Computed values

| Compound | Space group | System | experiment | Theory | Remark | Result |
|---|---|---|---|---|---|---|
| C1 Re2 | P6_3/mmc | Mn(Re) defect, 1 in every 16 substituted | - | RPBE | - | density of states within about 0.4 eV of the Fermi energy 0.286 states/eV per atom |
| C1 N1 Ta2 | P3m1 | (11-20) slab, 6.5-Å-thick slab | - | LDA | - | density of states within about 0.2 eV of the Fermi energy 0.443 states/eV per atom |
| LaYO3 | C2/m | (010) surface, 5.7 Å film | - | GGA-PBEsol | - | electron affinity χ 1.45 eV |
| Al2PAs | R3m | - | - | GGA-PBEsol | - | direction-averaged hole mass mh (harmonic mean) 0.275 mₑ; G_Hill 42.72 GPa; aggregate Young's modulus Y (VRH) 108.6 GPa; C11 144.5 GPa; C12 51.10 GPa |
| Mn2V2O7 (manganese(II) pyrovanadate) | C2/m | - | volume 12.85 Å³/atom (diffraction) | PET-OMat-S (machine-learned potential) | - | volume per atom 13.3 A^3/atom |
| TaN (tantalum(III) nitride) | P6_3/mmc | (10-10) slab, 7.6-Å-thick slab | - | GGA-PBE | - | average distance from each atom to its closest neighbor 2.175 Å; geometric slab thickness excluding atomic radii 6.298 Å; shortest interatomic distance d_min 2.122 Å |
| Hg5 Se1 Te4 | Cm | (010) slab, 6.8-Å-thick slab | - | MACE-MPA-0 (machine-learned potential) | - | surface energy γ 0.11 J/m2 |
| scheelite lutetium vanadate | - | - | - | GGA-PBE | - | static dielectric constant 17.7 |
| TiOCl | Pmmn | sheet, 1 layer | - | r²SCAN | - | density of states within about 0.2 eV of the Fermi energy 0.512 states/eV per atom |
| Ba2 Ca5 | C2/m | (100) slab, 13.1-Å-thick slab | - | PET-OMat-S (machine-learned potential) | - | surface energy γ 0.33 J/m2 |
| SiO2 (silicon(IV) oxide) | - | slab model of the (100) surface, approximately 8 Å thick | - | HSE | - | calculated minimum vertical band gap 7.377 eV |
| rocksalt cadmium monoxide | - | (110) slab, 6.7-Å-thick slab | - | WC | doubtful | density of states within about 0.2 eV of the Fermi energy 0.138 states/eV per atom |
| HfO2 | Pca21 | neutral Hf vacancy, 24-atom cell, O-rich | - | GGA-PBE | - | defect formation energy 5.33 eV |
| SnGeSi | Cm | (010) surface, 8.4 Å film, hydrogen-capped | - | GGA-PBE | - | electron affinity χ 3.57 eV |
| Hf1 Se6 Sn1 Zr1 | P3m1 | Sb(Se) defect (site 1 of 6), 1 in every 24 substituted | - | optB86b-vdW | doubtful | M_tot per cell 0.261 μB; highest spin magnetic moment among all atomic sites 0.045 μB |
| Ga2 P1 Sb1 | I-42d | - | - | r2SCAN+D3(BJ)-ATM | - | average high-frequency dielectric constant 12.08; direction-averaged n(0) 3.476 |